Task: estimate the r2SCAN+D3(BJ)-ATM result for Mg1 S2 Zn1 (space group Pnma) (remark: doubtful: it includes the strain energy of another functional's geometry).
Answer: ΔEf -1.3 eV/atom

Task: estimate the PBEsol+DMFT result for a neutral Ni-on-Ag antisite in NiAgS4 (space group P2/c) (24-atom cell).
Answer: largest long-lived d-shell local moment in the paramagnetic state 0.557 Bohr magnetons and instantaneous d-shell moment (maximum over sites) 1.145 Bohr magnetons

Task: estimate the HISS result for the (010) surface of HfSnGe2O8 (space group Imm2) (9.9 Å film).
Answer: calculated band gap 4.5 eV

Q: What does r2SCAN meta-GGA give for a Ta atom occupying a Ti lattice site (next to 8 Ga and 4 Ti) in Ga5 Ti3 (space group Pmmm) (substitution level 1/12)?
A: The lattice parameter a is 3.821 angstrom, the cell length b is 3.999 angstrom, the c-axis length is 8.109 angstrom, the doped-site bond distance d_avg, averaged over the 12 nearest neighbours is 2.823 angstrom and the per-atom volume change ΔV/V0 is 0.268 %.

Task: estimate the DFT (PBEsol) result for an As6 La1 Y5(010) slab (space group C2/m) (18.5 Å thick).
Answer: surface energy γ 1.5 J m-2

Task: estimate the DFT-LDA result for a Ba1 Sn2 Te3(010) slab (space group P-1) (20.9 Å thick) (remark: doubtful: it includes the strain energy of another functional's geometry).
Answer: surface energy γ 0.4 J m-2

Task: estimate the CHGNet 0.3.0 (machine-learned potential) result for an Al2 Ga1 N3(100) slab (space group C2/m) (12.3 Å thick).
Answer: surface energy γ 0.3 J m-2

Task: estimate the BLYP+D3(BJ) result for Ge substituting for S (site 1 of 3) in AgCd2GaS4 (space group Pmn21) (1 in 16).
Answer: calculated largest energy gap near the Fermi level 0.363 eV and calculated HOMO-LUMO energy gap ΔEHL 0.312 eV
Experimentally, undoped AgCd2GaS4 (Pmn21) has a band gap of 2.28 eV (single crystal, 297 K, optical absorption edge).

Task: estimate the HSE06 hybrid DFT result for a Ge atom occupying an Al lattice site (4-fold site) in dicalcium aluminate (Ca2Al2O5) (space group Fmmm) (substitution level 1/8).
Answer: calculated largest energy gap near the Fermi level 1.928 eV, calculated HOMO-LUMO energy gap ΔEHL 1.554 eV, total magnetic moment per cell 1 Bohr magnetons and largest local spin magnetic moment μ_spin 0.175 Bohr magnetons

Q: What does r2SCAN meta-GGA give for neutral antisite Sn on the Zr sublattice (next to 3 C) in C1 N1 Sn2 Zr4 (space group P-3m1) (supercell size: 32 atoms)?
A: The DOS within ~0.4 eV of EF is 0.405 states/eV per atom.

Task: estimate the PET-OMat-S (machine-learned potential) result for Br substituting for S (next to 1 Cr, 2 Ga and 1 Mg) in MgCrGaS4 (space group Imma) (1 in 16).
Answer: substitution energy 0.1 eV

Q: What does LAK give for Ir substituting for In in AuIn2 (space group Fm-3m) (1 in 16) (remark: doubtful: it includes the strain energy of another functional's geometry)?
A: The substitution energy is 2.0 eV.

Task: estimate the HSE06 hybrid DFT result for P substituting for Te in Ba6S5Te (space group C2/m) (1 in 4).
Answer: calculated largest energy gap near the Fermi level 1.373 eV, calculated HOMO-LUMO energy gap ΔEHL 1.373 eV and total magnetic moment per cell 1 Bohr magnetons

Q: What does MS-PBEl give for a Pb2 S1 Se2 Sn1(100) slab (space group Imm2) (8.5 Å thick)?
A: The ionisation energy is 4.4 eV.

Task: estimate the HSE06 hybrid DFT result for a Pd1 Te4 Y5(100) slab (space group I4/m) (9.5 Å thick) (remark: doubtful).
Answer: DOS within ~0.2 eV of EF 0.556 states/eV per atom

Q: What does DFT (PBEsol) give for a slab cut parallel to the (101) plane of Ag2 Cu3 (around 8 angstroms thick, outermost silver swapped out for iridium)?
A: The work function is 5.0 eV.